Q: What does r²SCAN give for MgZn4O5 (P3m1)?
A: The electronic dielectric constant is 3.95, the lowest optical phonon frequency at Γ is 35 1/cm, the wavenumber of the highest vibrational mode at the Brillouin zone center with TO–LO splitting is 648 1/cm and the mean infrared-active phonon frequency is 401 1/cm.

Task: estimate the r²SCAN result for monoclinic NaLiZn$_{3}$O$_{4}$ (Cm).
Answer: a-axis lattice thermal conductivity at 300 K (r2SCAN, phonon BTE) 2.78 W m⁻¹ K⁻¹, κ$_{lat}$,b (300 K, BTE, r2SCAN) 3.85 W m⁻¹ K⁻¹, κ$_{L}$ along c at 300 K (r2SCAN-BTE) 2.69 W m⁻¹ K⁻¹, Λ$_{50}$ at 300 K (phonon BTE, r2SCAN) 18.6 nm, mean κ$_{lat}$ at 300 K with no phonon–isotope scattering (r2SCAN phonon BTE) 3.25 W m⁻¹ K⁻¹ and Γ$_{4ph}$/Γ$_{total}$ of heat-carrying phonons at 300 K (r2SCAN, BTE) 16.1 %

Q: What does r²SCAN give for hexagonal Mo$_{2}$CoBe$_{3}$ (P6$_{3}$/mmc)?
A: The ΔH$_{f}$ is -0.26 eV/atom.

Task: estimate the r²SCAN result for orthorhombic RbLiCeO$_{3}$ (Cmcm).
Answer: calculated band gap E$_{g}$ 2.56 eV

Q: What does r²SCAN give for tetragonal HfMo$_{2}$O$_{6}$ (P4$_{2}$/mnm)?
A: The average volume per atom is 11.8 Å3/atom.

Q: What does r²SCAN give for orthorhombic Y$_{4}$GeSi$_{3}$ (Pmm2)?
A: The average volume per atom is 22.0 Å3/atom.

Task: estimate the r²SCAN result for hexagonal HfNiGa (P$\bar{6}$2m).
Answer: magnetic moment per atom 0.00 μB/atom

Q: What does r²SCAN give for monoclinic SrLaMgNbO$_{6}$ (Pc)?
A: The magnetic moment per atom is 0.00 μB/atom.

Task: estimate the r²SCAN result for the (105) surface of TbFe2Ge2 (I4/mmm).
Answer: specific surface energy 1.46 J m⁻²

Task: estimate the r²SCAN result for Zr4NbC5 (C2/m).
Answer: B$_{0}$ 246 GPa

Task: estimate the r2SCAN+rVV10 result for orthorhombic Tm$_{2}$S$_{3}$ (Pnma) (remark: 4f levels left out).
Answer: calculated band gap E$_{g}$ 0.88 eV
In experiments on Tm2S3 (cubic), the band gap is 2.43 eV.

Q: What does r²SCAN give for AgGaTe2 (I-42d)?
A: The calculated band gap E$_{g}$ is 0.74 eV.
When it is measured, the band gap is 1.32 eV (chalcopyrite, 298 K, direct).

Q: What does HSE06 give for hexagonal LuScO$_{3}$ (P6$_{3}$cm)?
A: The calculated E$_{g}$^dir is 4.71 eV.

Task: estimate the r²SCAN result for triclinic Rb$_{2}$Li$_{2}$SiO$_{4}$ (P$\bar{1}$).
Answer: highest principal lattice thermal conductivity (LTC) at 300 K from an r2SCAN phonon BTE calculation 1.54 W m⁻¹ K⁻¹

Task: estimate the r²SCAN result for orthorhombic perovskite NdCoO$_{3}$.
Answer: B$_{0}$ 200 GPa
Measurements on NdCoO3 (Pnma) find a bulk modulus of 165 GPa (295 K, lattice parameters under high pressure).

Q: What does HSE06 give for Dy2Ti2O7 (Fd-3m) (remark: 4f levels left out)?
A: The calculated E$_{g}$^dir is 4.50 eV.